Calculated properties

CdHgSe2 (Cm), (010) face, 8.7 Å film | DFT-HSE06 | conduction band minimum below the vacuum level: 4.37 eV
NbV2Cr21 (C2/m) | MACE-MPA-0 (machine-learned potential) | V/N: 12.2 Å³/atom
SrAg2SnS3Se (P1) | DFT-r2SCAN | cell length a: 6.344 angstrom | b: 6.381 angstrom | unit-cell parameter c: 6.396 angstrom
pyrite-type SnO2 (Pa-3) | DFT-HSE06 | median energy of optical transitions: 10.29 eV
MgYNi2Ga2 (P-3m1), (11-20) face, 8.3 Å film | MS-B86bl | calculated electronic band gap: 0.00 eV
Nb4Se3S5 (Cm) | r²SCAN+D3(BJ) | D(E) averaged from about 0.4 eV below to about 0.4 eV above EF: 0.518 states/eV per atom | mixing energy relative to NbSe2 and NbS2 in the P-3m1 structure: -0.002 meV atom⁻¹
Bi2O2BrI (P4mm), sheet, 1 layer | HSEsol | calculated electronic band gap: 2.22 eV [experiment: bulk Bi2O2BrI (alloy, P4/nmm): band gap = 1.86 eV (optical absorption edge)]
CsK5S6 (Amm2) | DFT-r2SCAN | mixing energy relative to KS and CsS in the P-62m structure: 7.012 meV atom⁻¹
ScMn3S4 (Pm-3m) | DFT-HSE06 (remark: not the ground state; doubtful: it includes the strain energy of another functional's geometry) | E_f: -1.33 eV/atom
FePt2 (P63/mmc), (11-20) face, 8.6 Å film | DFT-HSE06 | calculated electronic band gap: 0.00 eV
BaNi3 (R-3m), (11-20) face, 8.1 Å film | HISS (remark: doubtful: the cells may be in different spin or electronic states, so their differences needn't come from the stated change) | workfunction: 2.75 eV
Cr2NiB2 (Immm), (100) surface, 10.6 Å film | DFT-r2SCAN | average nearest-neighbor distance ⟨dNN⟩: 1.950 angstrom | z_max − z_min of the slab's atomic positions: 9.197 angstrom | smallest interatomic separation: 1.703 angstrom